Simulation summary

WNa3O4Cl (#129) / HSE06 / calculated minimum vertical gap between the valence and conduction bands 6.26 eV
Mg2Cu (Fddd) / r2SCAN / volume 17.7 Å³ per atom; vs expt.: volume = 18.22 Å³/atom (diffraction)
orthorhombic lanthanum scandium oxide / PBEsol / volume 13.1 Å³ per atom; vs expt.: volume = 13.31 Å³/atom (diffraction)
AuCl3 (auric chloride) (#14) / rVV10 / E_f -0.43 eV atom⁻¹; vs expt.: formation enthalpy = -117.6 kJ/mol, or -0.3047 eV/atom (298.15 K)
xenotime terbium(III) phosphate / LDA / isotropic modulus of rigidity 66.7 GPa / isotropic modulus of elasticity E 177 GPa / ν_iso 0.324 / C11 317 GPa / C12 38.6 GPa / C13 109 GPa
γ-copper monoiodide / vdW-DF3-opt2 / compression modulus 44 GPa; vs expt.: bulk modulus = 36.6 GPa (powder, high-pressure neutron diffraction)
wurtz-stannite MgCu2SiS4 / PBE0 / volume 18.9 Å³ per atom; vs expt.: volume = 18.83 Å³/atom (293 K, diffraction)
iron(II) orthosilicate olivine / PBE0 / C33 268 GPa / C44 43.7 GPa / C66 19.1 GPa
wolframite indium orthotantalate (#13) / HSE06 / C33 320 GPa / C44 81.8 GPa / C66 74.2 GPa
rock-salt YS (Fm-3m) / HSE06+D3 / E_f -2.37 eV atom⁻¹
C15 yttrium dialuminide, geometry optimized with r2SCAN / RPA / atomization energy per atom 4.18 eV atom⁻¹
CuHgSe2O6 (#14) / vdW-DF3-opt2 / spin moment per Cu atom 0.58 Bohr magnetons
BiMnO3 (bismuth manganese trioxide) (#15) / rVV10 / volume 12.5 Å³ per atom
YNiAl2 (Cmcm) / BLYP / E_f -0.70 eV atom⁻¹
cubic strontium difluoride (#225) / rVV10 / volume 16.5 Å³ per atom; vs expt.: volume = 16.26 Å³/atom (diffraction)
CdI2-type cobaltous bromide, r2SCAN-D4 optimized structure / HSE06 (remark: on the structure from r²SCAN+D4, of the electrons alone, at long wavelengths) / refraction index 2.00 / birefringence Δn 0.223
Nb3Se5Cl7 (#11) / r2SCAN-L / volume 26.7 Å³ per atom; vs expt.: volume = 24.81 Å³/atom (diffraction)
Au2Ti (#139) / OFR2 (remark: in its own antiferromagnetic order) / net spin moment 0.00 μ_B/atom
Ni3(BO3)2 (Pnnm), on the r2SCAN+U structure / r2SCAN+U with independent particles and G0W0's gap, where absorption reaches 1 per μm (remark: by direct transitions alone, 0.13 eV above the indirect gap) / calculated optical bandgap 4.91 eV
calcite-type iron(III) borate / RPBE / a-axis length 4.699 Å / unit cell dimension c 14.899 Å; vs expt.: a = 4.626, c = 14.493 Å (rhombohedral calcite structure, single crystal)
CsCl-type IrLu / optB88-vdW / volume 18.8 Å³ per atom; vs expt.: volume = 18.46 Å³/atom (diffraction)
tetragonal bismuth(III) oxyiodide / revPBE (remark: it relaxed far from the starting structure; the highest polar mode's) / TO phonon wavenumber at the Brillouin zone centre 440 1/cm
A15 PbNb3 / LDA / E_f 0.06 eV atom⁻¹; vs expt.: formation enthalpy = -41.6 kJ/mol, or -0.1078 eV/atom (high-temperature direct synthesis calorimetry)
Zn2CaN2 (#164) / HSEsol / E_f -0.50 eV atom⁻¹
Mg7Si4O14(OH)2 (C2) / optB86b-vdW / volume 9.4 Å³ per atom; vs expt.: Mg7Si4O14(OH)2 (Pmma): volume = 9.28 Å³/atom (diffraction)
BaSrTi2O6 (BST 50/50) (#225) / r2SCAN0 / calculated minimum vertical gap between the valence and conduction bands 4.38 eV; vs expt.: BaSrTi2O6 (alloy, Pm-3m): smallest direct gap = 3.96 eV (film, optical transmittance)
Ta3N5 (Cmcm) / LDA / ω_max(Γ) with LO-TO splitting 949 1/cm
haydeeite (Cu3MgO6H6Cl2) / revPBE+D3 / spin moment per Cu atom 0.62 Bohr magnetons
P2Se5 (diphosphorus pentaselenide) (#14) / optB88-vdW / volume 26.8 Å³ per atom; vs expt.: volume = 26.97 Å³/atom (295 K, diffraction)
ilmenite FeTiO3 (R-3) / PBE / E_f -2.20 eV atom⁻¹; vs expt.: formation enthalpy = -1236.6 kJ/mol, or -2.5633 eV/atom (ilmenite, 298.15 K)
1T-iron diiodide / vdW-DF3-opt2 (remark: in its own antiferromagnetic order) / net spin moment 0.00 μ_B/atom
benitoite-type TiBaSi3O9 / revPBE / a-axis length 6.765 Å / unit cell dimension c 9.936 Å; vs expt.: a = 6.6, c = 9.71 Å (benitoite)